{"compound": "L12-ordered Fe3Pt", "method": "r2SCAN+D3", "E_form [eV per atom]": -0.14}
{"compound": "Pb3BiV3O12", "space_group": "No. 9", "method": "vdW-DF3-opt2", "E_form [eV per atom]": -2.08}
{"compound": "chalcopyrite-type ZnSnSb2", "method": "PBE0", "E_form [eV per atom]": -0.13}
{"compound": "potassium red bronze (KMo3O9)", "method": "RPBE", "E_form [eV per atom]": -1.95}
{"compound": "cotunnite-type BaH2", "method": "PET-OMATPES (a learned potential that was trained on r2SCAN), at its own relaxed structure and not DFT's", "E_form [eV per atom]": -0.68, "lab value": "formation enthalpy -40.8 kcal/mol, or -0.59 eV/atom (298 K)"}
{"compound": "Bi7O5F11", "space_group": "C2", "method": "r2SCAN, corrected for spin-orbit coupling", "E_form [eV per atom]": -2.04}
{"compound": "defect chalcopyrite CdIn2Te4", "method": "HSE06+D3", "E_form [eV per atom]": -0.42}
{"compound": "weissbergite (TlSbS2)", "method": "r2SCAN", "E_form [eV per atom]": -0.43}
{"compound": "Nd4InSbS9", "space_group": "No. 96", "method": "PBE", "E_form [eV per atom]": -1.53}
{"compound": "B2 HfCo", "method": "r2SCANh", "E_form [eV per atom]": -0.47, "lab value": "formation enthalpy -85.6 kJ/mol (298 K, direct synthesis calorimetry)"}
{"compound": "GdPt", "space_group": "No. 62", "method": "r2SCAN", "E_form [eV per atom]": -1.28, "lab value": "formation enthalpy -218.6 kJ/mol (powder, direct synthesis calorimetry)"}
{"compound": "YGa", "space_group": "No. 63", "method": "B3LYP", "E_form [eV per atom]": -0.75, "lab value": "formation enthalpy -140 kJ/mol (powder, high-temperature direct synthesis calorimetry)"}
{"compound": "spinel LiTi2O4", "space_group": "Fd-3m", "method": "BEEF-vdW", "E_form [eV per atom]": -2.87}
{"compound": "pyrite-type OsS2", "method": "MACE-MPA-0 (a learned potential that was trained on PBE), at its own relaxed structure and not DFT's", "E_form [eV per atom]": -0.36, "lab value": "formation enthalpy -34.9 kcal/mol, or -0.504 eV/atom (298 K)"}
{"compound": "chernovite-(Y) (YAsO4)", "method": "r2SCAN+rVV10", "E_form [eV per atom]": -2.67}
{"compound": "alpha-Dy2S3", "method": "BLYP", "E_form [eV per atom]": -2.11}
{"compound": "CrF3", "space_group": "No. 167", "method": "BEEF-vdW, with its ensemble's spread", "E_form [eV per atom]": -2.80, "lab value": "formation enthalpy -1159 kJ/mol (hexagonal, 298 K)"}
{"compound": "NaCl-type YbP", "method": "HSE06", "E_form [eV per atom]": -1.16}
{"compound": "TaCl4", "space_group": "No. 12", "method": "SCAN", "E_form [eV per atom]": -1.53, "lab value": "formation enthalpy -705 kJ/mol (monoclinic, 298 K)"}
{"compound": "marcasite-type CrSb2", "method": "rev-vdW-DF2", "E_form [eV per atom]": 0.08}
{"compound": "K3NaSn3Se8", "space_group": "No. 125", "method": "r2SCAN", "E_form [eV per atom]": -0.93}
{"compound": "anti-NiAs-type CrH", "method": "rev-vdW-DF2", "E_form [eV per atom]": -0.01, "lab value": "formation enthalpy -6 kJ/mol (298 to 423 K)"}
{"compound": "D-type Er2S3", "method": "SCAN", "E_form [eV per atom]": -2.35}
{"compound": "D024 TiPd3", "method": "vdW-DF2", "E_form [eV per atom]": -0.57, "lab value": "formation enthalpy -260 kJ/mol (powder, direct synthesis calorimetry)"}
{"compound": "cubic SrCl2", "method": "PBE", "E_form [eV per atom]": -2.53, "lab value": "formation enthalpy -828.4 kJ/mol (298 K)"}
{"compound": "alpha-Al2O3", "method": "r2SCAN", "E_form [eV per atom]": -3.31, "lab value": "formation enthalpy -3.4612 eV/atom (corundum (α), 298 K)"}
{"compound": "tiemannite (HgSe)", "method": "rev-vdW-DF2", "E_form [eV per atom]": -0.14, "lab value": "formation enthalpy -43.3 kJ/mol"}
{"compound": "franklinite (ZnFe2O4)", "method": "revPBE+D3", "E_form [eV per atom]": -1.18, "lab value": "formation enthalpy -1171.6 kJ/mol (298 K)"}
{"compound": "ZrAu2", "space_group": "No. 139", "method": "SCAN", "E_form [eV per atom]": -0.82}
{"compound": "NbNi3", "space_group": "Pmmn", "method": "BEEF-vdW", "E_form [eV per atom]": -0.29, "lab value": "formation enthalpy -127.2 kJ/mol (powder, calorimetry)"}
{"compound": "Cr2GaC", "space_group": "No. 194", "method": "revPBE", "E_form [eV per atom]": -0.12}
{"compound": "Tl3VS4", "space_group": "No. 217", "method": "revPBE+D3", "E_form [eV per atom]": -0.60}